Computed values

At the rVV10 level, alpha-GeSe shows a computed minimum direct band gap of 0.92 eV. In the lab, it shows a smallest direct gap of 1.15 eV (single crystal, room-temperature absorption).
At the DD-RSH-CAM with spin-orbit coupling level, orthorhombic I (Cmce) (on the r2SCAN+rVV10 structure) shows a computed minimum direct band gap of 1.89 eV. In the lab, it shows a band gap of 1.3 eV.
At the CAM-B3LYP level, Ba$_2$YInTe$_5$ (Cmc2$_1$) (geometry optimized at the r²SCAN+rVV10 level) shows a computed minimum direct band gap of 3.77 eV. As measured, it has a band gap of 1.36 eV (powder, diffuse reflectance).
At the r2SCANh level, BiCdO$_2$Cl (P2$_1$/m) shows a computed minimum direct band gap of 4.26 eV.
At the rVV10 level, alpha-AgGaO2 (R-3m) shows a computed minimum direct band gap of 1.50 eV. Measurements on AgGaO2 (β, cristobalite structure, Pna21) find a band gap of 2.18 eV.
According to PBE0, α-LiBO$_2$ has a computed minimum direct band gap of 7.87 eV. Experimentally, it has an optical gap of 7.56 eV (vacuum-UV transmission cutoff).
According to PBE0, gadolinium gallium garnet (Gd$_3$Ga$_5$O$_{12}$) has a computed minimum direct band gap of 5.89 eV. In the lab, it shows a band gap of 5.7 eV (garnet, 298 K).
At the PBE0 level, Magnéli phase Ti$_4$O$_7$ shows a computed minimum direct band gap of 2.32 eV.
At the HSE06+D3 level, orthorhombic CaZrO$_3$ shows a computed minimum direct band gap of 5.74 eV.
At the G₀W₀@r2SCAN level, Li$_2$In$_2$SiSe$_6$ (Cc) (geometry optimized at the r²SCAN+rVV10 level) shows a computed minimum direct band gap of 3.01 eV. When it is measured, the band gap is 2.54 eV (powder).
At the DD-RSH-CAM with spin-orbit coupling level, bismuthinite (Bi$_2$S$_3$) (geometry optimized at the r²SCAN+rVV10 level) shows a computed minimum direct band gap of 1.51 eV. Experimentally, Bi2S3 (Pnma) has a smallest direct gap of 1.7 eV (electrodeposited film).
According to G₀W₀@r2SCAN, plus r2SCAN's shift by spin-orbit coupling, wurtzite ZnS (P6$_3$mc) (based on the r2SCAN crystal structure) has a computed minimum direct band gap of 3.75 eV. Measurements on it find a band gap of 3.91 eV (2H, 2 K, gap at Gamma).
At the r2SCANh level, K3SmGa3B12S12I (P6322) (remark: 4f levels left out) shows a computed minimum direct band gap of 3.39 eV. In the lab, K3SmGa3B12S12I (P6322) shows an optical gap of 2.35 eV (diffuse reflectance).
According to HSE06 with spin-orbit coupling, CsYHgSe$_3$ (Cmcm) (geometry optimized at the r²SCAN+rVV10 level) has a computed minimum direct band gap of 2.26 eV. As measured, it has an optical gap of 2.54 eV (orthorhombic, single crystal, (001) face).
At the B3LYP level, EuCd$_2$P$_2$ (P$\bar{3}$m1) shows a computed minimum direct band gap of 1.07 eV. Experimentally, EuCd2P2 (P-3m1) has a band gap of 1.23 eV (4 K, infrared transmission edge).
At the PBEsol-1/2 level, Cs$_2$CuNbSe$_4$ (Fddd) (geometry optimized at the r²SCAN+rVV10 level) shows a computed minimum direct band gap of 2.55 eV.
According to HSE06 hybrid DFT, KV$_2$O$_4$(IO$_3$)$_3$ (Ima2) (based on the r2SCAN crystal structure) has a computed minimum direct band gap of 2.82 eV.
At the BEEF-vdW level, CuSO$_4$·5H$_2$O (P$\bar{1}$) shows a computed minimum direct band gap of 0.74 eV.
According to optB88-vdW, wurtz-kesterite Li$_2$ZnSnSe$_4$ has a computed minimum direct band gap of 1.42 eV. Experiment gives it a band gap of 1.87 eV (monoclinic).
According to revPBE, perovskite TbScO$_3$ (remark: 4f levels left out) has a computed minimum direct band gap of 4.49 eV. Measurements on TbScO3 (Pnma) find an optical gap of 5.61 eV (extrapolated as a direct edge, at an unstated temperature, by spectroscopic ellipsometry, on a film).
According to PBE0, SiP2O7 (Pa-3) has a computed minimum direct band gap of 8.75 eV.
At the PBE0 level, RbCu$_2$VS$_4$ (Ama2) shows a computed minimum direct band gap of 3.00 eV. As measured, it has a band gap of 1.45 eV (optical measurement).
At the revTPSS level, TlGaTe$_2$ (I4/mcm) shows a computed minimum direct band gap of 0.44 eV.
At the DD-r2SCANH with spin-orbit coupling level, Ag$_2$PdO$_2$ (Immm) (based on the r2SCAN crystal structure) shows a computed minimum direct band gap of 1.99 eV.
At the r2SCAN meta-GGA level, beta-Na$_2$S$_2$ shows a computed minimum direct band gap of 1.61 eV.
According to PBE0, tetragonal ErPO$_4$ (remark: 4f levels left out) has a computed minimum direct band gap of 8.84 eV.
At the PBE0 level, Nd$_4$InSbS$_9$ (P4$_3$2$_1$2) (remark: 4f levels left out) shows a computed minimum direct band gap of 3.83 eV.
At the HISS level, skutterudite RhSb$_3$ (based on the r2SCAN crystal structure) shows a computed minimum direct band gap of 0.34 eV.
According to HSEsol, spinel-type K$_2$Hg(CN)$_4$ has a computed minimum direct band gap of 7.56 eV.
At the revPBE level, TlPbI$_3$ (Cmcm) shows a computed minimum direct band gap of 2.35 eV. Experimentally, TlPbI3 (Cmcm) has a band gap of 2.25 eV (single crystal).
According to G₀W₀@PBE, Cs$_3$Nb$_2$AsSe$_{11}$ (Cc) (geometry optimized at the r²SCAN+rVV10 level) has a computed minimum direct band gap of 2.34 eV.
At the revPBE level, HoFeO$_3$ perovskite (remark: 4f levels left out) shows a computed minimum direct band gap of 0.70 eV. In the lab, it shows a band gap of 2.07 eV (orthorhombic GdFeO3-type perovskite, powder, 300 K, UV-Vis-NIR absorption).